First-principles data

PET-OMATPES (a learned potential that was trained on r2SCAN), at its own relaxed structure and not DFT's predicts that rhombohedral Sb2Te3 (#166) has a volume of 34 Å³ per atom. In experiments on Sb2Te3 (R-3m), the volume is 31.24 Å³/atom (diffraction).
HSE06 predicts that PbFeO(BO3) (#62) has an elastic constant C33 of 106 GPa, an elastic constant C44 of 66.3 GPa and an elastic constant C66 of 49.5 GPa.
optB86b-vdW gives Th3N4 (#166) a formation energy of -1.8 eV per atom. In the lab, it shows a formation enthalpy of -1.914 eV/atom (298 K).
r²SCAN gives BaY2ZnO5 (#62) a lattice constant a of 12.328 Å, a lattice constant b of 5.710 Å and a lattice constant c of 7.073 Å. As measured, BaY2ZnO5 (Pnma) has a = 12.337, b = 5.709, c = 7.07 Å (powder X-ray Rietveld refinement, on the paper's own axes).
HSE06 with spin-orbit coupling gives rock-salt AgCl (Fm-3m) (on the r2SCAN structure) a calculated least direct gap of 4.51 eV. In experiments on it, the smallest direct gap is 5.15 eV.
HSE06 gives A-type Pr2O3 (P-3m1) a lattice constant a of 3.884 Å and a lattice constant c of 6.086 Å. In the lab, Pr2O3 (P-3m1) shows a = 3.858, c = 6.012 Å (hexagonal).
B3LYP predicts that WB4 (#194) has a formation energy of -0.2 eV per atom.
LDA gives scheelite-type SrMoO4 (I41/a) a lattice constant a of 5.316 Å and a lattice constant c of 11.643 Å. Experiment gives it a = 5.411, c = 12.056 Å (diffraction).
PBEsol with ACBN0's U's predicts that CuP2 (#14) (single point on the r2SCAN geometry) has a calculated band gap of 1.1 eV. In experiments on it, the band gap is 1.51 eV (optical absorption edge at room temperature).
revPBE predicts that SeCl4 (C2/c) (remark: it relaxed far from the starting structure) has a calculated band gap of 3.2 eV.
r2SCAN+D3 predicts that α-SnSe has a calculated band gap of 0.9 eV. Experimentally, it has a band gap of 0.8 eV (orthorhombic layered (GeS type), single crystal, 300 K, optical reflectance).
rev-vdW-DF2 gives LaRhO3 (Pnma) a formation energy of -2.3 eV per atom.
RPBE predicts that gamma-Ni has a lattice constant a of 3.553 Å. In experiments on it, a = 3.52 Å.
PBE0 predicts that CaV2O6 (#12) (remark: it relaxed far from the starting structure) has a volume of 15 Å³ per atom.
PBE+D3 gives CdI2-type MnI2 (remark: D3 may have made this false) a formation energy of -0.5 eV per atom. Experimentally, MnI2 (P-3m1) has a formation enthalpy of -248 kJ/mol (298 K).
RPA predicts that C15 LuRh2 (Fd-3m) (on the r2SCAN structure) has a cohesive energy of 5.82 eV per atom.
PBEsol gives Ba3NiTa2O9 (#164) (remark: in its own antiferromagnetic order) a magnetic moment of 0.0 μB per atom.
BEEF-vdW gives CdSiP2 chalcopyrite a bulk modulus of 74 GPa. Experimentally, it has a bulk modulus of 97 GPa (chalcopyrite).
RPBE gives tetragonal CeC2 (I4/mmm) a magnetic moment of 0.0 μB per atom.
HSEsol gives half-Heusler ZrCoSb (F-43m) a calculated band gap of 1.6 eV.
G₀W₀@r2SCAN gives BaGa4Se7 (#7) (geometry optimized at the r²SCAN+rVV10 level) a calculated least direct gap of 3.10 eV. In the lab, it shows a band gap of 2.64 eV.
PBE gives alpha-NaVO3 (C2/c) a formation energy of -2.3 eV per atom. Measurements on it find a formation enthalpy of -2.3868 eV/atom (298 K).
B3LYP gives YB6 (Pm-3m) an isotropic shear modulus of 77.9 GPa, an isotropic Young's modulus of 203 GPa, an isotropic Poisson's ratio of 0.306, an elastic constant C11 of 465 GPa, an elastic constant C12 of 29.6 GPa and an elastic constant C13 of 29.6 GPa. When it is measured, the Young's modulus is 383 GPa.
r2SCAN+D3 gives BaHo2ZnO5 (#62) a static dielectric constant of 18. As measured, BaHo2ZnO5 (Pnma) has a static permittivity of 17.2 (ceramic, at 9.8 GHz).